DFT results

AlIn₂GaO₄F₄ (space group No. 8); SevenNet-0 (machine-learned potential); volume: 14.0 Å³/atom
WZn₇ (space group No. 225); PET-OMat-S (machine-learned potential); volume: 14.9 Å³/atom
InHgBi₂Sb₂ (space group No. 6); PET-OMat-S (machine-learned potential); volume: 32.5 Å³/atom
Cu2CdGeS4 (space group I-42m); DFT (PBEsol); volume: 19.4 Å³/atom; vs lab value: Cu2CdGeS4 (Pmn21): volume 19.85 Å³/atom (diffraction)